ordered In0.5Al0.5Sb in P-4m2, No. 115 (biaxial ε∥ = -1.5%, (001) plane) was studied in r2SCAN meta-GGA, where its atomic volume equals 31.7 Å^3/atom.

Within PET-OMAD-S (machine-learned potential), 2H-indium monoarsenide is found to have an atomic volume of 28.3 Å^3/atom. As measured, InAs (F-43m) has a volume of 27.79 Å³/atom (diffraction).

Within DFT (PBEsol), Ta2MoVC4 in C2/m, No. 12 (biaxial ε∥ = -1%, (001) plane) is found to have an atomic volume of 10.1 Å^3/atom.

Within PBEsol+D3(BJ), B3PAs2 in Imm2 (+1.6% biaxial strain in the (100) plane) is found to have an atomic volume of 13.0 Å^3/atom.